IrSi (Pm-3m) by MS2 => volume 13 Å³/atom; vs measured: IrSi (Pnma): volume 13.99 Å³/atom (diffraction)